TlSe-type thallium monosulfide by rVV10 → a-axis length 7.878 Å, lattice constant c 6.994 Å; vs experimental value: a = 7.79, c = 6.8 Å (TlSe type (B37), tetragonal, X-ray diffraction)
scheelite-type lithium gadolinium fluoride by BEEF-vdW → a-axis length 5.311 Å, lattice constant c 11.178 Å
rock-salt cesium fluoride by revTPSS → a-axis length 6.064 Å; vs experimental value: a = 6.008 Å
La4Cu6MnS10 [P-1] by r2SCAN0 → a-axis length 6.638 Å, b 7.312 Å, lattice constant c 8.806 Å, angle between the b and c axes 83.56 °, lattice angle β 74.50 °, angle between the a and b axes 89.98 °
OsO2 [P42/mnm] by r2SCAN+D4 → a-axis length 4.458 Å, lattice constant c 3.191 Å; vs experimental value: a = 4.51, c = 3.19 Å (tetragonal)
Fe2As [P4/nmm] by RPBE → a-axis length 3.787 Å, lattice constant c 5.752 Å; vs experimental value: a = 3.634, c = 5.985 Å (Cu2Sb type)
rock-salt zirconium carbide [Fm-3m] by r2SCAN+D3 → a-axis length 4.695 Å; vs experimental value: a = 4.68 Å (fcc, pyrolytic deposit)
thallium mercury selenide Tl2Hg3Se4 [C2/c] by MS2 → a-axis length 12.064 Å, b 6.940 Å, lattice constant c 13.368 Å, lattice angle β 116.36 °
intermetallic Pd2Ga [Pnma] by MS2 → a-axis length 5.471 Å, b 4.043 Å, lattice constant c 7.773 Å; vs experimental value: a = 5.493, b = 4.064, c = 7.814 Å (diffraction, on the paper's own axes)
Na2Zn3(SeO3)4 [C2/c] by r2SCAN+D3 → a-axis length 11.960 Å, b 6.687 Å, lattice constant c 14.462 Å, lattice angle β 90.50 °
D022 TaPd3 [I4/mmm] by DFT (r2SCAN) → a-axis length 3.896 Å, lattice constant c 8.002 Å; vs experimental value: a = 3.89 Å (TiAl3 type (DO22))
Li2GeO3 [Cmc21] by r2SCAN+rVV10 → a-axis length 9.548 Å, b 5.423 Å, lattice constant c 4.832 Å; vs experimental value: a = 9.634, b = 5.481, c = 4.843 Å (diffraction, on the paper's own axes)